## defect chalcopyrite CdGa2Se4 in I-4
DFT (LDA) results
hole effective mass (harmonic mean over directions): 0.290 m₀

## Si in C2/m, +1.6% biaxial strain in the (001) plane
r2SCANh results
remark: doubtful: the step to a band edge, which was taken from another method's bands, may not hold here
calculated minimum vertical band gap: 0.913 eV
experiment: unstrained Si (Fd-3m): smallest direct gap 3.48 eV

## Se2 W1, 2D slab
MS2 results
calculated E_g: 1.7 eV

## Se2 V1 in P-3m1, No. 164, +6.75% [11-20]/[1-100] shear strain
DFT-r2SCAN results
calculated E_g: 0.0 eV

## Zr4Bi5P3 in Pm
PET-OMat-S (machine-learned potential) results
lowest q = 0 optical phonon frequency ν_opt (minus sign if imaginary): 24.24 cm^-1

## Ga1 N1, (0001) in-plane biaxial strain of +1.2%
DFT-PBE results
lowest q = 0 optical phonon frequency ν_opt (minus sign if imaginary): 137.9 cm^-1

## Pb6 S5 Se1 in P-3m1, No. 164, +4.5% biaxial strain parallel to (0001), zero out-of-plane strain
revPBE results
m_e*: 0.18 m₀

## hexagonal ZnS
DFT-PBEsol results
modulus of rigidity (Hill average): 33.69 GPa
Hill-averaged Young's modulus: 88.36 GPa
elastic tensor component C11: 125.3 GPa
elastic tensor component C12: 59.33 GPa
elastic tensor component C13: 46.18 GPa
experiment: shear modulus 33.3 GPa (single crystal), Young's modulus 87.3 GPa (single crystal), C11 122 GPa (single crystal, ultrasonic), C12 66.3 GPa, C13 46 GPa (single crystal, ultrasonic)

## B2 Co1 Fe1 in P21/m, No. 11
SevenNet-l3i5 (machine-learned potential) results
remark: without LO-TO splitting
maximum zone-center phonon frequency (no LO-TO splitting): 611 cm^-1

## Cu1 O3 Sr2 in Immm, No. 71, -0.75% strain applied along the [010] axis
DFT-PBE results
DOS within ~0.2 eV of E_F: 0.124 states/eV per atom
E(ε) − E(0): 0.444 meV atom⁻¹

## ordered Zr0.25Ti0.75Si0.75Ge0.25 in Pm, No. 6, (001) in-plane biaxial strain of -3%
PET-OMat-S (machine-learned potential) results
V/N: 16 Å³/atom

## ordered In0.25Ga0.375Al0.375N in Cm, No. 8
DFT-PBEsol results
remark: doubtful: it includes the strain energy of another functional's geometry
formation energy: -0.7 eV/atom

## ordered As2S1.5Te1.5 in C2/m, No. 12, same cell size and shape as Sb4S3Te3
PBE+D3(BJ) results
remark: doubtful
DOS within ~0.2 eV of E_F: 0.118 states/eV per atom

## P1 Ta1 in P-6m2, No. 187
DFT-PBEsol results
DOS within ~0.2 eV of E_F: 0.147 states/eV per atom
modulus of rigidity (Hill average): 134.0 GPa
Hill-averaged Young's modulus: 333.2 GPa
elastic tensor component C11: 310.1 GPa
elastic tensor component C12: 125.0 GPa
elastic tensor component C13: 170.1 GPa

## B1 YSb, external pressure of 2 GPa
DFT-PBE results
DOS within ~0.2 eV of E_F: 0.143 states/eV per atom

## anatase HfO2
GW (G0W0@PBEsol) results
calculated minimum vertical band gap: 6.803 eV
experiment: HfO2 (phase not stated): smallest direct gap 5.9 eV

## Ga2TeSe in R3m
PBE+D3(BJ) results
calculated E_g: 0.3 eV
experiment: GaTe0.5Se0.5 (alloy, monoclinic, C2/m): band gap 1.8 eV (nanostructure, photoluminescence)

## Y2Sc4InN7 in I4mm, +2.25% shear strain between [100] and [001]
DFT-PBEsol results
average nearest-neighbor distance: 2.220 Å
shortest Sc–neighbor distance in the first coordination shell: 2.138 Å
maximum distance from Sc to its first-shell neighbors: 2.447 Å

## Ba3 In2 O3 Se3 in Imm2, No. 44
LAK results
remark: doubtful: it includes the strain energy of another functional's geometry
formation energy: -1.8 eV/atom

## Pt4GeSi in C2/m
MACE-MPA-0 (machine-learned potential) results
V/N: 16 Å³/atom

## W4Se5S3 in Cm, -1.2% biaxial strain in the (100) plane
GFN1-xTB (tight binding) results
E(ε) − E(0): 3.653 meV atom⁻¹
mean in-plane normal stress in the tension-positive convention: -2.731 GPa

## rock-salt HfC
DFT-r2SCAN results
DOS within ~0.2 eV of E_F: 0.121 states/eV per atom

## cubic Laves phase TiCo2
DFT-PBEsol results
density of states at the Fermi level: 1.438 states/eV per atom

## Ca1 O6 Pb1 Ti2 in P4mm, No. 99, external pressure of 7.5 GPa
MACE-MPA-0 (machine-learned potential) results
V/N: 12 Å³/atom

## InGaSe2 in I222, -1% uniaxial strain along [010]
DFT-PBEsol results
E(ε) − E(0): 0.388 meV atom⁻¹
uniaxial stress (+ tensile, − compressive): -0.442 GPa

## Ge2 Ni1 Ru1 in P21, No. 4, (010) in-plane biaxial strain of +3%
DFT-PBE results
unit cell dimension a: 4.899 Å
b-axis lattice constant: 4.697 Å
unit-cell parameter c: 4.956 Å
calculated density: 8.883 g/cm^3
average nearest-neighbor distance: 2.447 Å
shortest Ru–neighbor distance in the first coordination shell: 2.470 Å

## wurtzite GaAs in P63mc, +3% biaxial strain in the (0001) plane
MACE-MPA-0 (machine-learned potential) results
remark: without LO-TO splitting
maximum zone-center phonon frequency (no LO-TO splitting): 229 cm^-1
experiment: GaAs (P63mc): highest zone-centre phonon 267 cm⁻¹ (nanostructure, Raman scattering at room temperature)

## ordered Ta0.5Nb1.5VC3 in C2/m, No. 12
DFT-r2SCAN results
DOS within ~0.4 eV of E_F: 0.406 states/eV per atom

## WVGe2Si2 in P4mm
DFT (LDA) results
DOS within ~0.2 eV of E_F: 0.345 states/eV per atom

## MnMoB2 in I-4m2, on the lattice of WMoB2
DFT-PBEsol results
DOS within ~0.2 eV of E_F: 0.442 states/eV per atom
electron spin polarization in an energy window around E_F: -12.35 %
largest on-site spin moment: 2.010 Bohr magnetons

## B4N3P in Imm2
DFT (LDA) results
m_e*: 0.32 m₀

## Al6 Co2 Ni1 Ru3 in Cmmm, No. 65
PET-OMat-S (machine-learned potential) results
formation energy: -0.6 eV/atom